Simulation summary

When the (01-12) As3Se2 surface (space group R-3m) is calculated with rev-vdW-DF2, the work function is 4.91 eV. We ran DFT (PBEsol) on the (130) V3GaN surface (space group Cmcm) and found that its work function is 4.42 eV. We ran DFT (r2SCAN) on the (131) Zr2TaC2 surface (space group C2/c) and found that its work function is 3.69 eV. We ran DFT-LDA on the (112) NbPdSi surface (space group Pnma) and found that its work function is 4.93 eV. When the (10-14) V6Fe7 surface (space group R-3m) is calculated with DFT (r2SCAN), the work function is 4.08 eV. When the (111) Mn3Ni20P6 surface (space group Fm-3m) is calculated with DFT (r2SCAN), the work function is 4.92 eV. We ran DFT (r2SCAN) on the (010) LiMg2Ag2 surface (space group Cmcm) and found that its work function is 3.19 eV. We ran r2SCAN+rVV10 on the (0001) Ge2Se3 surface (space group R-3m) and found that its work function is 5.14 eV. When the (211) surface of B2 NiAl (space group Pm-3m) (no spin) is calculated with DFT (r2SCAN), the work function is 4.68 eV. Measurements on NiAl (CsCl structure (B2), Pm-3m) find a work function of 4.81 eV ((110) face, photoemission low-energy cutoff). We ran RPBE on the (20-1) Cu5Sn2Te7 surface (space group C2) and found that its work function is 4.77 eV. We ran DFT (r2SCAN) on the (310) surface of Zr8N5 (space group C2/m) and found that its work function is 3.31 eV. When the (21-30) LuPt2Cu3 surface (space group P6/mmm) is calculated with r2SCAN+rVV10, the work function is 4.10 eV. When the (201) Ti3Si surface (space group P4_2/n) is calculated with DFT (r2SCAN), the work function is 3.67 eV. We ran r2SCAN+rVV10 on the (150) surface of CaBi2 (space group Cmcm) and found that its work function is 3.70 eV. When the (112) Ta2Ni5 surface (space group Ibam) (without spin polarization) is calculated with DFT (r2SCAN), the work function is 4.60 eV. When the (10-10) NiAuSn2 surface (space group P-3m1) (without spin polarization) is calculated with DFT-LDA, the work function is 4.61 eV. We ran DFT (r2SCAN) on the (110) HfZnGe2 surface (space group P4/nmm) and found that its work function is 4.29 eV. We ran DFT (r2SCAN) on the (010) CeTmRu surface (space group Pnma) and found that its work function is 3.13 eV. We ran DFT-LDA on the (100) surface of Ta2S (space group Pbcm) and found that its work function is 4.53 eV. When the (11-20) YPt5 surface (space group P6/mmm) is calculated with DFT (r2SCAN), the work function is 4.96 eV. When the (131) Pr5Eu surface (space group Cmmm) is calculated with DFT (r2SCAN), the work function is 3.22 eV. We ran r2SCAN+rVV10 on the (110) antiperovskite Tb3AlC surface and found that its work function is 2.41 eV. We ran DFT (r2SCAN) on the (10-13) Pr3Al4Si6 surface (space group P-3m1) and found that its work function is 3.54 eV. We ran DFT (r2SCAN) on the (100) surface of Y5Si4 (space group Cmce) and found that its work function is 4.53 eV.